Calculated properties

Calculations on EuGa₂Se₄ [#70] with r2SCAN meta-GGA yield a lattice constant a of 12.820 Å, a lattice constant b of 21.383 Å and a lattice constant c of 21.668 Å. As measured, EuGa2Se4 (Fddd) has a = 12.736, b = 21.336, c = 21.579 Å (diffraction, on the paper's own axes). With r2SCAN+D3, we obtain for LaAl [#63] a volume of 26.0 Å³ per atom. Calculations on Mn5Si3-type Zr₅Si₃ [#193] with PET-OMATPES (a learned potential that was trained on r2SCAN), at its own relaxed structure and not DFT's yield a volume of 19.2 Å³ per atom. In the lab, it shows a volume of 18.71 Å³/atom (diffraction). With r2SCANh, we obtain for alpha-iron a Debye temperature of 397 K. As measured, it has a Debye temperature of 464 K (single crystal, from elastic constants, from literature single-crystal elastic constants). With PBE+D3, we obtain for B1 lead telluride a static permittivity of 171.0. In the lab, it shows a static permittivity of 428 (298 K). Calculations on LaAu2Ge2 [I4/mmm] with r2SCAN meta-GGA yield a volume of 21.0 Å³ per atom. With r2SCAN0, we obtain for full-Heusler Ni₂TiSn a lattice constant a of 6.023 Å. Measurements on it find a = 6.089 Å (AlCu2Mn type, powder). Calculations on Pb₇O₄(BO₃)Br₃ [#15] with SCAN yield an energy of formation of -1.37 eV per atom.